With SevenNet-l3i5 (machine-learned potential), we obtain for rhombohedral Bi2RuFeO6 (space group R3) (-1.5% biaxial strain in the (0001) plane) a cell volume per atom of 12.7 Å³/atom. When unstrained TiN (Fm-3m) is measured, the volume is 9.49 Å³/atom (diffraction). With PET-OMAD-S (machine-learned potential), we obtain for δ-titanium(III) nitride (+0.75% biaxial strain in the (001) plane) a cell volume per atom of 9.4 Å³/atom. With PBEsol, we obtain for HfTiSi4 (space group Amm2) (+0.75% uniaxial strain along [100]) a cell volume per atom of 15.0 Å³/atom. With r2SCAN, we obtain for rhombohedral ordered PbZr0.5Ti0.5O3 (space group R3m) a cell volume per atom of 13.5 Å³/atom. In experiments on unstrained Sc2O3 (Ia-3), the volume is 11.92 Å³/atom (diffraction). Calculations on Sc2O3 (space group R-3c) (-2% uniaxial strain along [0001]) with rigid-ion Morse (force field) yield a cell volume per atom of 11.7 Å³/atom. Calculations on trigonal TaZrCN (space group P3m1) with PBEsol yield a cell volume per atom of 11.7 Å³/atom. With MACE-MPA-0 (machine-learned potential), we obtain for rhombohedral ordered Na0.5Li0.5NbO3 (space group R3) a cell volume per atom of 12.0 Å³/atom. With PBEsol, we obtain for tetragonal RbPb2I5 (space group I4/mcm) (+0.75% biaxial strain in the (110) plane) a cell volume per atom of 38.3 Å³/atom. With PBE+U, we obtain for orthorhombic Sr4IrNiO8 (space group Cmmm) a cell volume per atom of 14.2 Å³/atom. With Tersoff (force field), we obtain for Ge2Si3 (space group C2/m) (+1.2% biaxial strain in the (001) plane) a cell volume per atom of 21.3 Å³/atom. In the lab, unstrained Cu3Sn (Pmmn) shows a volume of 14.05 Å³/atom (diffraction). Calculations on epsilon-Cu3Sn (space group Pmmn) (-2% uniaxial strain along [001]) with PET-OMAD-S (machine-learned potential) yield a cell volume per atom of 13.7 Å³/atom. Experimentally, CdSe (P63mc) has a volume of 28.05 Å³/atom (diffraction). Calculations on wurtzite cadmium(II) selenide (started as wurtzite) with SCAN yield a cell volume per atom of 28.7 Å³/atom. Calculations on tetragonal Ge2ZrSnO6 (space group I4mm) (at 6 GPa) with PET-MAD-S 1.6 (machine-learned potential) yield a cell volume per atom of 13.1 Å³/atom. With PET-OMat-S (machine-learned potential), we obtain for orthorhombic PtNi3 (space group Pmmm) (+2.4% uniaxial strain along [010]) a cell volume per atom of 12.2 Å³/atom. With PBE, we obtain for orthorhombic ordered In0.5Al0.5As0.5P0.5 (space group Pmm2) a cell volume per atom of 24.8 Å³/atom. With LDA, we obtain for hexagonal MoSbBr (space group P-6m2) a cell volume per atom of 21.4 Å³/atom. Experiment gives unstrained TiO2 (I41/amd) a volume of 11.36 Å³/atom (diffraction). With Buckingham (force field), we obtain for anatase (titanium(IV) oxide) (+3% biaxial strain in the (100) plane) a cell volume per atom of 11.9 Å³/atom. Calculations on cubic CoCu (space group Pm-3m) with PBEsol yield a cell volume per atom of 10.9 Å³/atom. With SevenNet-l3i5 (machine-learned potential), we obtain for ZnAl6SnN8 (space group Pm) (-4.5% uniaxial strain along [010]) a cell volume per atom of 11.1 Å³/atom. As measured, PbTiO3 (P4mm) has a volume of 12.63 Å³/atom (diffraction). With r2SCAN, we obtain for PbTiO3 (space group R3m) a cell volume per atom of 12.4 Å³/atom. Calculations on monoclinic ordered Si0.5Ge0.5 (space group Cm) with PBEsol yield a cell volume per atom of 21.3 Å³/atom. Calculations on monoclinic Ag3CuAu2Sn2 (space group Pm) with PET-OMat-S (machine-learned potential) yield a cell volume per atom of 18.9 Å³/atom. Calculations on GaAlAsSb (space group Pmm2) with SevenNet-0 (machine-learned potential) yield a cell volume per atom of 26.7 Å³/atom. Calculations on hexagonal HfMoN2 (space group P-6m2) with PET-OMat-S (machine-learned potential) yield a cell volume per atom of 10.9 Å³/atom.